Calculated properties

Calculations on Ca2MgS3 (space group P-3m1) with HSE yield a computed band gap of 3.58 eV.

With r2SCAN+rVV10, we obtain for BaPb2O3 (space group Immm) a computed band gap of 1.08 eV.

Calculations on TaPd2 (space group Immm) (-1.5% uniaxial strain along [001]) with HSE yield a computed band gap of 0.00 eV.

Experimentally, CuNbO3 (phase not stated) has a band gap of 2.0 eV (approximate). With mTASK, we obtain for CuNbO3 (space group R-3) a computed band gap of 1.64 eV.

With r²SCAN, we obtain for V2TiSiC4 (space group P3m1) (+2.25% uniaxial strain along [0001]) a computed band gap of 0.00 eV.

Calculations on CsRb7Te4 (space group Pm) with GGA-PBEsol yield a computed band gap of 1.72 eV.

With DSH, we obtain for K2NaLiTe2 (space group P-4m2) a computed band gap of 3.85 eV.

With DFT-LDA, we obtain for CoAgCu3 (space group R3m) a computed band gap of 0.00 eV.

Calculations on MgHfAu2 (space group Fm-3m) (on the lattice of MgHfPd2) with r²SCAN yield a computed band gap of 0.00 eV.

Calculations on TiPt2Ge3 (space group Pm) (on the lattice of HfPt2Ge3) with HSE03 yield a computed band gap of 0.00 eV.

Calculations on ordered Na0.5Li0.5NbO2 (space group P-3m1) (1 + 1 superlattice) with QSGW yield a computed band gap of 2.76 eV.

With r²SCAN, we obtain for CN (space group Pnnm) (+0.5% uniaxial strain along [010]) a computed band gap of 4.13 eV.

Calculations on ScRh2Ge2 (space group I4/mmm) with HSE yield a computed band gap of 0.00 eV.

With rSCAN, we obtain for Sr2In (space group I4/mmm) a computed band gap of 0.00 eV.

Calculations on NiSn (space group P21/m) (on the lattice of CuSn) with optB88-vdW yield a computed band gap of 0.00 eV.

In the lab, unstrained CaFeOS (polar hexagonal layered, CaZnOS type, P63mc) shows a band gap of 1.43 eV (powder, diffuse reflectance UV-visible spectroscopy). Calculations on CaFeOS (space group P21) (+2.4% biaxial strain in the (100) plane) with HISS yield a computed band gap of 3.95 eV.